| formula | space group | measured | method | V/N [A^3/atom] |
|---|---|---|---|---|
| NaCl-type silver(I) chloride | - | volume 21.33 Å³/atom (diffraction) | vdW-DF2 | 23.8 |
| Co$_{5}$Fe$_{2}$ | R-3m, No. 166 | - | DFT-r2SCAN | 11.2 |